First-principles data

## SrAsH (P2₁/m, no. 11), (010)-plane biaxial strain: -1.6%
PET-OMAD-S (machine-learned potential) results
remark: without LO-TO splitting
top zone-centre optical mode: 1873 1/cm

## Ba₂ZnSn (Fm-3m, no. 225)
HSE results
aggregate compressional wave velocity VP: 3.131 km/s
polycrystalline transverse sound velocity: 1.916 km/s
Debye characteristic temperature from elastic data: 188.9 K

## tetragonal PbTiO₃ (P4mm, no. 99)
PET-OMAD-S (machine-learned potential) results
volume per atom: 12.6 Å^3/atom
lab value: volume = 12.62 Å³/atom (298 K, diffraction)

## Rb3VO4 (I-42m), on the lattice of K3VO4
LDA+U results
remark: without LO-TO splitting
top zone-centre optical mode: 873 1/cm

## Li₂TlI₃ (P-4m2, no. 115)
r²SCAN results
CBM effective mass: 0.48 m_e

## Ag4Cu (I4/mmm)
r²SCAN results
ΔEf: 0.05 eV per atom

## LiMgP (R-3m, no. 166)
GW (G0W0@PBEsol) results
theoretical Eg^dir: 2.981 eV

## Be₂ZnHgSe₄ (I-4, no. 82)
PET-OMat-S (machine-learned potential) results
volume per atom: 21.6 Å^3/atom

## CuZn2AlS4 (I-4)
HSE results
volume per atom: 19.3 Å^3/atom

## SrSnSe2 (Cm)
HSE results
theoretical Eg^dir: 0.782 eV

## Ni₂CuIn₃ (P-3m1, no. 164)
HSE12s results
bulk modulus B0: 116 GPa

## Sr₂TiAlO₆ (Fm-3m, no. 225)
GGA-PBEsol results
volume per atom: 11.3 Å^3/atom

## Cd₃HgSe₄ (R3m, no. 160)
mBEEF results
ΔEf: -0.57 eV per atom

## Fr₂AgYBr₂Cl₄ (I4/mmm, no. 139)
GGA-PBEsol results
elastic tensor component C13: 20.81 GPa
elastic tensor component C33: 47.32 GPa
elastic tensor component C44: 8.17 GPa
ν_VRH: 0.347
aggregate compressional wave velocity VP: 2.853 km/s
polycrystalline transverse sound velocity: 1.379 km/s

## Ba₄SrO₅ (I4/m, no. 87)
GGA-PBEsol results
min. optical phonon freq. at Γ (imag. as negative): 52.56 1/cm
average ε∞: 4.226
zero-frequency electronic refractive index (directional average): 2.056
birefringence Δn (ne − no): 0.004

## Pd₄Ga (Cmmm, no. 65)
HSE results
theoretical energy band gap: 0.00 eV

## pyrite-type SiN₂
SCAN results
volume per atom: 7.3 Å^3/atom

## Ga₅AlN₆ (Cmmm, no. 65), +2% (001) biaxial strain, out-of-plane dimension fixed
r²SCAN results
static dielectric constant κ: 75.7

## Pb₂Ge₃C (Cm, no. 8), at 4 GPa
GGA-PBEsol results
min. optical phonon freq. at Γ (imag. as negative): 30.34 1/cm

## TaMo₃ (Immm, no. 71), +3% shear deformation between [010] and [001]
r2SCAN+D3(BJ)-ATM results
density of states within about 0.2 eV of the Fermi energy: 0.441 states/eV per atom
avg. Fermi velocity vF: 7.591 10⁵ m/s
elastic strain energy: 6.922 meV/atom
σ_shear: 4.650 GPa

## Li₄MgZn₃As₄ (P-43m, no. 215)
MN12-L results
CBM effective mass: 0.21 m_e

## Li2AuGa (F-43m)
optB88-vdW results
density of states within about 0.2 eV of the Fermi energy: 0.306 states/eV per atom
avg. Fermi velocity vF: 10.05 10⁵ m/s

## K₂TlAsCl₆ (R3, no. 146)
optB88-vdW results
CBM effective mass: 0.72 m_e

## CaAl₂S₄ (Cccm, no. 66)
PET-OMat-S (machine-learned potential) results
ΔEf: -1.41 eV per atom

## V3Nb (P4/mmm), on the lattice of V3W
GGA-PBEsol results
mean nearest-neighbor separation: 2.606 Å
average Nb-site bond length (8 nearest neighbors): 2.606 Å

## In₂AlGaN₂Sb₂ (Pm, no. 6)
r²SCAN results
average N-site bond length (4 nearest neighbors): 2.162 Å

## MgYSn2 (P4/mmm), +2.25% shear strain between [001] and [110]
r²SCAN results
density of states within about 0.2 eV of the Fermi energy: 0.433 states/eV per atom
avg. Fermi velocity vF: 7.478 10⁵ m/s
elastic strain energy: 1.021 meV/atom
σ_shear: 0.602 GPa

## PrAlO3 (R-3c)
r²SCAN results
volume per atom: 10.6 Å^3/atom
lab value: volume = 10.78 Å³/atom (diffraction)

## MgTl2SiSe4 (I-42m)
HSE results
theoretical Eg^dir: 1.278 eV
direction-averaged hole mass mh (harmonic mean): 0.581 m_e

## TiIrPt2 (P4/mmm)
HSEsol results
volume per atom: 14.3 Å^3/atom

## WB₄ (P6₃/mmc, no. 194)
GGA-PBEsol results
density of states within about 0.2 eV of the Fermi energy: 0.106 states/eV per atom

## SrCaPd₂O₆ (Amm2, no. 38)
HSE results
theoretical energy band gap: 2.27 eV